Computed values

[PBE+D3] BiSb3Te6 [Cm], atomically thin sheet, 2 layers: electron affinity χ = 4.18 eV
[DFT (PBEsol)] (1 0 0) RbTlO surface [P4/nmm], 10.2 Å film: electron affinity χ = 2.79 eV
[DFT (PBE)] ordered GaP0.5As0.5 [P-4m2], neutral V_P, 32-atom cell (remark: doubtful): net spin magnetic moment per cell = 0.334 Bohr magnetons, maximum site-projected spin moment = 0.041 Bohr magnetons
[DFT (PBE)] (1 0 0) NiFe surface [C2/m], 8.3 Å film: work function = 4.85 eV
[DFT (PBE)] (1 0 0) YNbO4 surface [P21], 10.2 Å film: ionization energy = 6.93 eV
[DFT (PBEsol)] (11-20) Al3InAsSb3 surface [R3m], 13.0 Å film: average nearest-neighbour interatomic distance = 2.580 angstrom, slab thickness d between the centres of the outermost atoms = 12.29 angstrom, shortest interatomic distance d_min = 2.439 angstrom
[LDA+U] ScAlTaVO8 [I-4] (remark: doubtful: the cell and its end members may not have kept one structure): ΔH_mix relative to Sc2TaVO8 (I-4) and Al2TaVO8 (I-4) = 70.24 meV per atom
[rigid-ion Morse (force field)] Mg2TiSiO6 [R3]: average volume per atom = 9.9 Å³/atom
[revTPSS] In2Ga3AlP6 [P1]: calculated largest spacing between adjacent energy levels near the Fermi level = 1.161 eV, calculated energy gap between occupied and unoccupied states = 1.161 eV
[GW (G0W0@PBE)] GaAlO3 [R32]: calculated E_gap = 6.36 eV; vs experiment: GaAlO3 (alloy, R-3c): band gap = 6.45 eV (film, XPS energy-loss onset)
[HSE06@PBE] SrSnMoO6 [P312], (11-20) surface, 5.3 Å film: calculated minimum direct band gap = 3.471 eV
[DFT (PBEsol)] (11-20) PbMgSSe surface [R3m], 6.0 Å film: average nearest-neighbour interatomic distance = 2.580 angstrom, slab thickness d between the centres of the outermost atoms = 4.294 angstrom, shortest interatomic distance d_min = 2.428 angstrom
[hybrid DFT (HSE06)] zincblende AlP [F-43m]: calculated largest spacing between adjacent energy levels near the Fermi level = 2.332 eV, calculated energy gap between occupied and unoccupied states = 2.332 eV; vs experiment: band gap = 2.5 eV (300 K)
[DFT (LDA)] AlVC2 [R3m]: average electron effective mass = 0.67 m₀
[DFT (PBE)] TaSi5C6 [P3m1], P_C (site 1 of 6), 4.17% P (remark: doubtful: the average over energy may be far from the value at the Fermi level itself, and can even change the other way): DOS within ~0.4 eV of EF = 0.171 states/eV per atom
[vdW-DF-cx] BP [P63/mmc], atomically thin sheet, 1 layer: cleaving energy = 0.46 J m⁻²
[DFT (PBE)] (1 1 0) chalcopyrite CuGaSe2 surface, 12.0 Å film: ionization energy = 5.12 eV
[DFT (PBEsol)] PbCd5Se3S2Te [Cm]: average volume per atom = 29.5 Å³/atom
[hybrid DFT (HSE06)] ScAl3O6 [P-3m1], (10-10) surface, 8.2 Å film: calculated E_gap = 4.69 eV
[DFT (r2SCAN)] BiSbTe3, In_Bi in a sheet, 1 in 4 (remark: doubtful: it includes the strain energy of another functional's geometry): substitution energy = -0.19 eV
[rev-vdW-DF2] MoReSn2S8 [Pmm2]: length of lattice vector a = 3.319 angstrom, b = 11.95 angstrom, lattice constant c = 6.267 angstrom
[MACE-MPA-0 (machine-learned potential)] Fe5Co2 [Fmmm]: bulk modulus K = 209 GPa
[B3LYP] InGaAsSb [R3m], neutral V_Sb, 28-atom cell (remark: doubtful): net spin magnetic moment per cell = 1 Bohr magnetons
[DFT (r2SCAN)] KNaSe [F-43m]: G_VRH = 7.61 GPa, E_Hill = 20.33 GPa